Simulation summary

Within DFT-PBE, rhombohedral CdZn₂S₃ (space group R3) (+1% biaxial strain parallel to (0001)) is found to have a V/N of 22 Å3/atom.

cubic Ni₄TiSiO₈ (space group F4̄3m) was studied in rigid-ion Morse (force field), where its V/N equals 10 Å3/atom.

tetragonal Ba₈As₄OH₂ (space group I4/mmm) was studied in SevenNet-0 (machine-learned potential), where its V/N equals 32 Å3/atom.

monoclinic YSc₂Al₃N₆ (space group C2/m) was studied in PET-OMAD-S (machine-learned potential), where its V/N equals 11 Å3/atom.

Within SevenNet-l3i5 (machine-learned potential), cubic Rb₂MoHgF₆ (space group Fm3̄m) is found to have a V/N of 23 Å3/atom.

Within PW91, tetragonal TlAlH₄ (space group I4/mcm) (+1.5% biaxial strain parallel to (001)) is found to have a V/N of 12 Å3/atom.

Within PET-MAD-S 1.6 (machine-learned potential), trigonal Pb₃S₂Se (space group P3̄m1) (-1.6% biaxial strain parallel to (0001)) is found to have a V/N of 27 Å3/atom.

CaZrSi2 (space group Amm2) (+2% biaxial strain in the (001) plane) was studied in DFT-PBEsol, where its V/N equals 20 Å3/atom.

Within DFT-r2SCAN, monoclinic Ti₂SiGe (space group C2/m) (+2.4% biaxial strain parallel to (001)) is found to have a V/N of 16 Å3/atom.

Within DFT-PBE, trigonal InGa₂BP₄ (space group P3m1) (P3m1 configuration, 30% heteroatomic pairs) is found to have a V/N of 20 Å3/atom.

Within PET-MAD-S 1.6 (machine-learned potential), chalcopyrite zinc germanium arsenide (space group I4̄2d) (-1.5% biaxial strain parallel to (110)) is found to have a V/N of 22 Å3/atom. Experimentally, unstrained ZnGeAs2 (I-42d) has a volume of 22.40 Å³/atom (diffraction).

Within SevenNet-l3i5 (machine-learned potential), monoclinic IrCoNi₂Si₈ (space group P2/m) is found to have a V/N of 14 Å3/atom.